Simulation summary

When Y2PdZnSn4 (space group P4/mmm) is calculated with PET-OMat-S (machine-learned potential) (remark: without LO-TO splitting), the highest zone-center phonon frequency is 192 cm⁻¹.

In the lab, BaSi2 (orthorhombic, Pnma) shows a highest zone-centre phonon of 486 cm⁻¹ (film, Raman microscopy). When BaSi₂ (space group P6/mmm, No. 191) (at 0.5 GPa) is calculated with SevenNet-0 (machine-learned potential) (remark: without LO-TO splitting), the highest zone-center phonon frequency is 254 cm⁻¹.

When antiperovskite Ti₃AlN is calculated with DFT-LDA (remark: without LO-TO splitting), the highest zone-center phonon frequency is 671 cm⁻¹.

When Cs₂Zn₃N₂S (space group P6/mmm, No. 191) is calculated with SevenNet-l3i5 (machine-learned potential) (remark: without LO-TO splitting), the highest zone-center phonon frequency is 780 cm⁻¹.

When hcp Ag (-1.5% biaxial strain in the (0001) plane) is calculated with SCC-DFTB (tight binding) (remark: without LO-TO splitting), the highest zone-center phonon frequency is 109 cm⁻¹.

We ran GGA-PBE on In₂AlSb₃ (space group I-4m2, No. 119) (remark: without LO-TO splitting) and found that its highest zone-center phonon frequency is 295 cm⁻¹.

We ran MACE-MPA-0 (machine-learned potential) on Pb₃HfTi₂O₉ (space group Cmmm, No. 65) (remark: without LO-TO splitting) and found that its highest zone-center phonon frequency is 797 cm⁻¹.

We ran MACE-MPA-0 (machine-learned potential) on ordered Mg₂Ge₀.₅Si₀.₅O₄ (space group P3m1, No. 156) (remark: without LO-TO splitting) and found that its highest zone-center phonon frequency is 894 cm⁻¹.

Measurements on unstrained GeO2 (rutile-type, P42/mnm) find a highest zone-centre phonon of 873 cm⁻¹ (300 K, micro-Raman spectroscopy). When rutile GeO₂ (space group P4₂/mnm, No. 136) (+0.75% uniaxial strain along [110]) is calculated with PET-OMat-S (machine-learned potential) (remark: without LO-TO splitting), the highest zone-center phonon frequency is 774 cm⁻¹.

We ran PET-OMat-S (machine-learned potential) on Co₃Pt₂Si₁₀ (space group I4/mmm, No. 139) (remark: without LO-TO splitting) and found that its highest zone-center phonon frequency is 386 cm⁻¹.

We ran PET-OMAD-S (machine-learned potential) on TaWC₂ (space group P4/mmm, No. 123) (+1.5% biaxial strain in the (001) plane) (remark: without LO-TO splitting) and found that its highest zone-center phonon frequency is 639 cm⁻¹.

We ran DFT-LDA on YScAlN₃ (space group P3m1, No. 156) (remark: without LO-TO splitting) and found that its highest zone-center phonon frequency is 672 cm⁻¹.

When VSiC₂ (space group P3m1, No. 156) is calculated with PET-OMat-S (machine-learned potential) (remark: without LO-TO splitting), the highest zone-center phonon frequency is 794 cm⁻¹.

When InB₅As₂Sb₄ (space group P3m1, No. 156) is calculated with PET-MAD-S 1.6 (machine-learned potential) (remark: without LO-TO splitting), the highest zone-center phonon frequency is 639 cm⁻¹.

Experimentally, MoSSe (Janus 2H-type monolayer, P3m1) has a highest zone-centre phonon of 441 cm⁻¹ (monolayer, 298 K, Raman). We ran PBE+D3(BJ) on MoSSe (space group P-6m2, No. 187) (remark: without LO-TO splitting) and found that its highest zone-center phonon frequency is 455 cm⁻¹.

We ran GGA-PBEsol on K₂AgFeH₆ (space group P4/mmm, No. 123) (remark: without LO-TO splitting) and found that its highest zone-center phonon frequency is 1560 cm⁻¹.

When Hf₃SnO₈ (space group Cmmm, No. 65) is calculated with SevenNet-l3i5 (machine-learned potential) (remark: without LO-TO splitting), the highest zone-center phonon frequency is 657 cm⁻¹.

When ordered Sc₀.₅Al₀.₅N (space group P4/mmm, No. 123) (at 6 GPa) is calculated with GGA-PBEsol (remark: without LO-TO splitting), the highest zone-center phonon frequency is 654 cm⁻¹.

When Mg₃SnO₄ (space group Cmmm, No. 65) (on the lattice of Mg3ZnO4) is calculated with MACE-MPA-0 (machine-learned potential) (remark: without LO-TO splitting), the highest zone-center phonon frequency is 671 cm⁻¹.

Measurements on unstrained BN (hexagonal, AA' stacking, P63/mmc) find a highest zone-centre phonon of 1366 cm⁻¹ (Raman spectroscopy). When hexagonal BN (-1.5% biaxial strain in the (0001) plane) is calculated with rev-vdW-DF2 (remark: without LO-TO splitting), the highest zone-center phonon frequency is 1430 cm⁻¹.

When CaPbPBr (space group Pmm2, No. 25) is calculated with AM05 (remark: without LO-TO splitting), the highest zone-center phonon frequency is 292 cm⁻¹.

We ran MACE-MPA-0 (machine-learned potential) on Sc₂PbHfO₆ (space group Pmn2₁, No. 31) (remark: without LO-TO splitting) and found that its highest zone-center phonon frequency is 616 cm⁻¹.

When SnSiSe4 (space group Fmm2) is calculated with MACE-MPA-0 (machine-learned potential) (remark: without LO-TO splitting), the highest zone-center phonon frequency is 382 cm⁻¹.

We ran GGA-PBE on hexagonal La2O2S (space group P-3m1) (+6.75% shear strain between [11-20] and [1-100]) (remark: without LO-TO splitting) and found that its highest zone-center phonon frequency is 395 cm⁻¹.